DFT results

| Formula | Symmetry | System | Method | Atomic volume [Å³/atom] | experiment |
|---|---|---|---|---|---|
| ordered ZnS0.4Se0.6 | No. 160 | - | PET-OMat-S+D3(BJ) (machine-learned potential) | 21 | - |
| C6H4ClNO2 | No. 1 | - | HSE06+D3(BJ) | 11 | volume 11.08 Å³/atom (90 K, diffraction) |
| Ag3Al2GaSe6 | No. 5 | - | PBEsol | 24 | - |
| Cu2TlAlSe2S2 | No. 1 | - | PBEsol | 21 | - |
| Cd3Zn4S7 | No. 160 | - | r2SCAN | 22 | - |
| Ba2SrPbSe4 | No. 10 | - | SCAN | 33 | - |
| B2 PdCu | - | - | HSE06 | 14 | volume 13.34 Å³/atom (diffraction) |
| SrCuO2 | No. 63 | biaxially strained by -2% in the (010) plane | optPBE-vdW | 14 | - |
| SrCdBiF | No. 129 | -2% [110] uniaxial strain | PBEsol | 24 | - |
| NaInTiF6 | P312 | - | r2SCAN+SOC | 17 | - |
| Ag2CdSiSTe3 | Cm | - | r2SCAN | 29 | - |
| In2Ga2AsBi3 | No. 25 | - | N12 | 33 | - |
| Ru3ZnSiGe | No. 139 | - | PBEsol | 13 | - |
| InGaTe2 | P4/mmm | at 3 GPa | PBEsol | 26 | - |
| Ti2ZrMoC4 | No. 47 | - | PBEsol | 11 | - |
| Bi2STeBr2 | No. 156 | - | optB88-vdW | 33 | - |